Calculations on Hg2SiS4 [I-42m] with r²SCAN yield a lattice constant a of 5.918 Å, a cell parameter along the c axis of 9.926 Å, a crystal density of 5.325 g/cm³ and an average nearest-neighbor distance of 2.256 Å.
With r²SCAN, we obtain for monoclinic PbC2N2S2 [C2/c] a lattice constant a of 9.834 Å, a b-axis length of 6.572 Å, a cell parameter along the c axis of 8.217 Å, a crystal density of 4.045 g/cm³, an average nearest-neighbor distance of 1.519 Å and a β (conventional cell) of 90.57 °. Measurements on it find a = 9.661, b = 6.544, c = 8.253 Å (X-ray diffraction, on the paper's own axes) and a density of 3.82 g/cm³ (monoclinic).